Simulation summary

Calculations on Zn4MgS3O2 (space group Imm2) with DFT (PBEsol) (remark: doubtful) yield a static relative permittivity of 10.1. With DFT (PBEsol), we obtain for M-yttrium tantalate (space group C2/c) a static relative permittivity of 19.3. With DFT (PBE), we obtain for Ga2AlPAs2 (space group Imm2) (remark: doubtful) a static relative permittivity of 14.1. Calculations on SnSiGeN4 (space group Pm) with r2SCAN meta-GGA yield a static relative permittivity of 10.3. With PBE+D3(BJ), we obtain for selenium trioxide (SeO3) (space group C2/m) a static relative permittivity of 9.2. Calculations on ordered Sn0.75Si0.25C (space group P-43m) with DFT-LDA yield a static relative permittivity of 12.8. Calculations on Sn5GeC6 (space group P31m) with DFT (PBEsol) (remark: doubtful) yield a static relative permittivity of 13.2. Calculations on BiAl2ScO6 (space group R3) with DFT (PBEsol) yield a static relative permittivity of 27.8. Calculations on ZnMgSi2O6 (space group C2/c) with DFT (PBEsol) yield a static relative permittivity of 7.3. Calculations on SnGe2N4 (space group P2_1/m) with DFT (PBEsol) (remark: doubtful) yield a static relative permittivity of 13.1. With DFT (PBEsol), we obtain for HgCdPI (space group Pmm2) (remark: doubtful) a static relative permittivity of 12.2. Calculations on InAl2ScO6 (space group R3) with DFT (PBEsol) yield a static relative permittivity of 14.5. Experimentally, Zr0.5Ti0.5O2 (alloy, Pbcn) has a static permittivity of 46 (293 K, capacitance bridge at 1 kHz). With DFT (PBEsol), we obtain for ordered Zr0.5Ti0.5O2 (space group I4_1/a) a static relative permittivity of 33.4. With PBE+D3(BJ), we obtain for Bi3SbO4Br4 (space group I4mm) a static relative permittivity of 55.3. In the lab, LaAlO3 (phase not stated) shows a static permittivity of 25. Calculations on LAO (LaAlO3) (space group C2/m) with DFT (PBEsol) yield a static relative permittivity of 11.9. Calculations on Zr2HfGeO8 (space group P2/m) with DFT (PBEsol) yield a static relative permittivity of 27.7. Calculations on GeSn3Si2N8 (space group Pm) with DFT (PBEsol) yield a static relative permittivity of 11.9. With DFT (PBEsol), we obtain for LiSr3AsO6 (space group R-3c) a static relative permittivity of 13.3. Calculations on potassium hexafluorogermanate (K2GeF6) (space group P-3m1) with DFT (PBEsol) yield a static relative permittivity of 7.5. With DFT (PBE), we obtain for Zn2CdMgO4 (space group Amm2) (remark: doubtful) a static relative permittivity of 9.6. Calculations on Cs3Rb3Cl3IBr2 (space group Cmm2) with DFT (PBEsol) yield a static relative permittivity of 8.9. Calculations on GaAl6BP8 (space group F-43m) with DFT (PBEsol) (remark: doubtful) yield a static relative permittivity of 11.2.